Ga3P2As [Imm2], on the lattice of In3P2As / PET-OMat-S+D3(BJ) (machine-learned potential) / Hill-averaged shear modulus GH 34.15 GPa / Young's modulus (Voigt–Reuss–Hill average) 64.88 GPa / Poisson's ratio (Voigt–Reuss–Hill average) -0.050 / longitudinal sound speed in the polycrystalline material 4.250 km s⁻¹ / S-wave velocity of the polycrystalline material 3.075 km s⁻¹ / elastic Debye temperature θD 331.7 K
InN [F-43m], -2.4% biaxial strain in the (001) plane / PET-MAD-S 1.6 (machine-learned potential) / cell volume per atom 15.3 Å3/atom [lab value: unstrained InN (P63mc): volume = 15.39 Å³/atom (diffraction)]
TaTi3Si4 [Pmmm, #47], [100] axis strained uniaxially by +0.8% / PBEsol / maximum first-shell Ti–neighbour separation r_max 2.884 Å / average transverse strain -0.270 %
BiSbS3, atomically thin sheet, +0.75% in-plane uniaxial strain perpendicular to the shortest lattice vector / LDA (remark: doubtful) / conduction band minimum below the vacuum level 5.31 eV
NbW3C4 [Imm2, #44] / PBE / maximum first-shell C–neighbour separation r_max 2.260 Å
WZrS4, atomically thin sheet, +1% in-plane uniaxial strain perpendicular to the shortest lattice vector / GFN1-xTB (tight binding) / ΔE vs. the undeformed cell 0.447 meV per atom / in-plane uniaxial stress (+ tensile, − compressive) 0.601 N/m
AgNi3F7 [Imma, #74] / r2SCAN / magnetization M 0.00 Bohr magnetons per atom
LiY3Pd2Cd2 [R-3m, #166] / PBE / a 4.684 Å / length of lattice vector c 30.39 Å / theoretical density 6.136 g/cm³ / ⟨dNN⟩ 2.907 Å
rhombohedral BiFeO3 [R3c], at 5 GPa / PBE / computed Eg (direct) 0.980 eV
zinc-blende zirconium monocarbide / optB88-vdW / cell volume per atom 16.6 Å3/atom [lab value: ZrC (Fm-3m): volume = 12.98 Å³/atom (298 K, diffraction)]
TaSSe, sheet / r2SCAN / electronic DOS in a window of about ±0.2 eV centered on the Fermi energy 0.792 states/eV per atom / in-plane ⟨Y2D⟩ 104.5 N/m
ScSnSbS4, atomically thin sheet / LDA / computed Eg (direct) 0.992 eV